Simulation summary

formula; symmetry; case; theory; remark; volume [Å3/atom]; lab value
SiO₂; Ama2, #40; at 8 GPa; MACE-MPA-0 (machine-learned potential); -; 12.8; SiO2 (P3221) at ambient pressure: volume 12.55 Å³/atom (diffraction)
Cs₂SrBe₂F₈; R-3m, #166; -; r²SCAN; -; 15.9; -
Cd₃SbCl₃; Pm-3m, #221; -; PET-OMat-S (machine-learned potential); -; 27.3; -
C₂₆H₂₆Br₂N₂O₃; P-1, #2; -; HSE06+D3(BJ); doubtful: the cell isn't fully relaxed; 10.5; -
MoP₂; Cmc2₁, #36; [100] axis strained uniaxially by -0.75%; PET-OMAD-S (machine-learned potential); -; 14.3; -
Sr₂NiO₃F; P4/nmm, #129; -; HSE06; -; 13.2; -
zinc-blende CdTe; -; -; HSE06; -; 35.3; volume 34.01 Å³/atom (diffraction)
URhGa5; P4/mmm; +1.6% uniaxial strain along [100]; MACE-MPA-0 (machine-learned potential); -; 18.5; -
La₂YBiO₄Te₂; Amm2, #38; -; r²SCAN; -; 21.1; -
PdPt₂Sb₂; R-3m, #166; [11-20] axis strained uniaxially by +2%; SevenNet-0 (machine-learned potential); -; 20.5; -
ScZr₅; Cm, #8; at 1 GPa; HSE06; -; 23.3; -
BaRh₂Ge₂; I4/mmm, #139; -; r²SCAN; -; 21.4; -
Ni2AuIn2; P3m1; -; r2SCAN+rVV10; -; 16.6; -
Y₂C₃; I-43d, #220; -; PET-OMat-S (machine-learned potential); -; 14.0; -
PtN2; Pa-3; -; r²SCAN; -; 9.3; -
Ti₅Mo₄; P-3m1, #164; -; HSE06; -; 16.0; -
UAsTe; P4/nmm, #129; under biaxial strain of +3% in the (001) plane; MACE-MPA-0 (machine-learned potential); -; 25.7; unstrained UAsTe (P4/nmm): volume 25.36 Å³/atom (diffraction)
Ga3Al2P4Sb; R3m; -; GFN1-xTB (tight binding); -; 23.1; -
V4Fe5Ge; P4/mmm; -; r²SCAN; doubtful; 12.6; -
Co₂TiSi₂; I4/mmm, #139; -; WC; -; 12.6; -
ReFe; C2/m; -; r²SCAN; -; 12.5; -
2H-YCuO2; P63/mmc; -; r²SCAN; -; 15.3; -
B2ClBr5; Pm; at 4 GPa; r2SCAN+D3(BJ); -; 23.4; -
Si₂H₂Cl₄; P2₁/c, #14; -; LDA; -; 18.9; -
dry ice (CO₂); -; at 1 GPa; rev-vdW-DF2; -; 13.1; CO2 (Pa-3) at ambient pressure: volume 14.82 Å³/atom (150 K, diffraction)
Mg₅BeNiO₈; Immm, #71; -; r2SCAN+rVV10; -; 9.1; -
Fe9Co2Pd; P4/mmm; -; LDA; -; 11.0; -
TaAu₅; P4/mmm, #123; [100] axis strained uniaxially by +0.75%; EAM (force field); -; 17.4; -
ZrPd₅Ga; P4/mmm, #123; [001] axis strained uniaxially by -1%; HSE06; -; 16.0; -
TiSe₂; P4₂/mnm, #136; -; GGA-PBEsol; -; 21.9; TiSe2 (P-3m1): volume 21.60 Å³/atom (diffraction)
Sc₈Au₆InSn; C2/m, #12; -; r²SCAN; -; 20.2; -
Pd₂In₃; P-3m1, #164; under biaxial strain of -2% in the (10-10) plane; GGA-PBEsol; -; 19.2; -